First-principles data

In2Te2S (130) in Imm2, no. 44
functional: r2SCAN meta-GGA
valence band maximum below the vacuum level: 5.98 eV

pyrite-type SnO2 (111)
functional: r2SCAN meta-GGA
valence band maximum below the vacuum level: 8.02 eV
lab value: SnO2 (rutile, P42/mnm): ionisation energy = 8.5 eV

CdCaSe2 (010) in Pmn21, no. 31
functional: r2SCAN+rVV10
valence band maximum below the vacuum level: 6.57 eV

InNaSe2 (10-14) in R-3m, no. 166
functional: r2SCAN+rVV10
valence band maximum below the vacuum level: 5.43 eV

Nb2Cu3O8 (001) in P-1, no. 2
functional: r2SCAN meta-GGA
valence band maximum below the vacuum level: 6.93 eV

Mo2ScKO8 (0001) in P-3m1, no. 164
functional: r2SCAN+rVV10
valence band maximum below the vacuum level: 6.99 eV

In2HgO4 (100) in Fd-3m, no. 227
functional: r2SCAN meta-GGA
valence band maximum below the vacuum level: 5.99 eV

Ga2MnSe4 (100) in I-4, no. 82
functional: r2SCAN meta-GGA
valence band maximum below the vacuum level: 5.93 eV

Tl2SeBr4Cl2 (101) in I4/mmm, no. 139
functional: r2SCAN meta-GGA
valence band maximum below the vacuum level: 6.92 eV

Mg2SrF6 (10-11) in P-31m, no. 162
functional: r2SCAN meta-GGA
valence band maximum below the vacuum level: 8.43 eV

wurtzite CdO (10-10)
functional: r2SCAN meta-GGA
valence band maximum below the vacuum level: 5.67 eV

YScSe3 in Pnma, (121) surface
functional: r2SCAN meta-GGA
valence band maximum below the vacuum level: 5.93 eV

Ga12BaO19 (10-12) in P63/mmc, no. 194
functional: r2SCAN+rVV10
valence band maximum below the vacuum level: 5.20 eV

AgMoO6As (010) in P212121, no. 19
functional: r2SCAN meta-GGA
valence band maximum below the vacuum level: 7.22 eV

Ca2WO5 in P21/c, (21-1) surface
functional: r2SCAN+rVV10
valence band maximum below the vacuum level: 6.41 eV

In4Ba5Te4S7 (010) in Imm2, no. 44
functional: r2SCAN+rVV10
valence band maximum below the vacuum level: 5.80 eV

Ga2Mg2Te2Se3 (0001) in P-3m1, no. 164
functional: r2SCAN+rVV10
valence band maximum below the vacuum level: 5.26 eV

Th3N4 (01-15) in R-3m, no. 166
functional: r2SCAN meta-GGA
valence band maximum below the vacuum level: 3.49 eV

CuPt-ordered GaInAs2 (11-20)
functional: r2SCAN meta-GGA
valence band maximum below the vacuum level: 5.09 eV

AgCd2AlS4 in Pmn21, (110) surface
functional: r2SCAN meta-GGA
valence band maximum below the vacuum level: 6.16 eV

Hf3Sc4O12 (111) in P-1, no. 2
functional: r2SCAN meta-GGA
valence band maximum below the vacuum level: 6.76 eV

Bi2Ba5O2 (112) in P4/mmm, no. 123
functional: r2SCAN meta-GGA
valence band maximum below the vacuum level: 3.01 eV

Mg(OH)F in Pnma, (101) surface
functional: r2SCAN+rVV10
valence band maximum below the vacuum level: 6.45 eV

2H-ScCuO2 (10-10)
functional: r2SCAN meta-GGA
valence band maximum below the vacuum level: 4.91 eV

GaMg2BiN4 (010) in Pmn21, no. 31
functional: r2SCAN meta-GGA
valence band maximum below the vacuum level: 4.95 eV

K3TaO8 (101) in I-42m, no. 121
functional: r2SCAN meta-GGA
valence band maximum below the vacuum level: 4.19 eV

MnC6H2O4N2·2H2O (100) in P-1, no. 2
functional: r2SCAN meta-GGA
valence band maximum below the vacuum level: 4.49 eV

Ca5Si2N6 in C2/c, (11-2) surface
functional: r2SCAN meta-GGA
valence band maximum below the vacuum level: 3.16 eV

OsSbTe (010) in P21/c, no. 14
functional: r2SCAN+rVV10
valence band maximum below the vacuum level: 4.79 eV

InScTe3 (010) in Cmc21, no. 36
functional: r2SCAN+rVV10
valence band maximum below the vacuum level: 5.46 eV

AlGa2N3 (010) in Imm2, no. 44
functional: r2SCAN meta-GGA
valence band maximum below the vacuum level: 6.04 eV

SrO3 (100) in Aea2, no. 41
functional: r2SCAN meta-GGA
valence band maximum below the vacuum level: 4.31 eV